Computed values

tetragonal SnHg2Se4 (I-4, no. 82) by DD-RSH-CAM with spin-orbit coupling => calculated energy gap 1.06 eV
rhombohedral Hg4TeSe3 (R3m, no. 160), (11-20) slab by r2SCAN+rVV10 => specific surface energy 0.27 J m⁻²
tetragonal IrNiScSi3 (I4/mmm, no. 139) by r²SCAN => density ρ 6.82 g/cm³, energy above the lowest-energy combination of other phases 117 meV atom⁻¹, energy of cohesion 5.67 eV/atom, DOS(EF) 0.46 per eV per atom
BiCuTe2 (Pnma), temperature: 600, carriers: electrons, doping: 19 by phonons at Γ and the response to a field (r2SCAN+rVV10) => static dielectric constant used in AMSET 34.9, effective polar phonon frequency in energy units 11 meV
Ga2GeTe (I-42d) by r²SCAN => calculated energy gap 0.69 eV
orthorhombic Hf(SO4)2 (hafnium disulfate) (Pnma, no. 62) by r2SCAN+rVV10 => DOS effective mass of electrons mde 4.13 mₑ, DOS effective mass md* for holes 7.19 mₑ, smallest vertical gap to the next band up among states near the conduction band edge 0.00 eV, electron effective mass in the lightest direction 0.60 mₑ, maximum directional electron effective mass 23.62 mₑ, energy separation between the CBM and the opposite-spin conduction band edge 0.00 eV
orthorhombic Ti2CaBaO6 (Pmm2, no. 25) by r²SCAN => heat of formation -3.40 eV/atom
chalcopyrite silver gallium ditelluride by HSE06 => calculated direct band gap 1.18 eV [expt.: band gap 1.32 eV]
cubic Sn4LiSe8 (F-43m, no. 216), (100) slab by r²SCAN => work function 4.89 eV
rhombohedral InSiTe3 (R-3, no. 148), temperature: 600, bands: hse06, carriers: electrons, doping: 19 by AMSET without the carriers' screening of phonons (r2SCAN's bands fitted to HSE06's, with spin-orbit coupling) => electron POP scattering rate at 600 K (undoped crystal) 118.4 per ps, n-type Seebeck coefficient S (10¹⁹ cm⁻³, 600 K, AMSET) -424 uV/K
Ti2ZnB2 (Cmmm) by r²SCAN => phonon-limited resistivity at 300 K along the most conductive direction (r2SCAN) 12.49 μΩ cm
hexagonal InHf2N (P6_3/mmc, no. 194), temperature: 300 by Boltzmann equation in PBEsol (remark: without scattering by electrons; metallic, and in good metals electrons carry most of the heat; the lattice part leaves out scattering by electrons, so may be too high) => average phonon thermal conductivity at 300 K from Boltzmann transport with the PBEsol functional 20.37 W m⁻¹ K⁻¹, lowest directional κL at 300 K from the PBEsol phonon Boltzmann transport equation 10.97 W m⁻¹ K⁻¹, max/min anisotropy ratio of κ_lat at 300 K from Boltzmann transport calculations using the PBEsol functional 2.29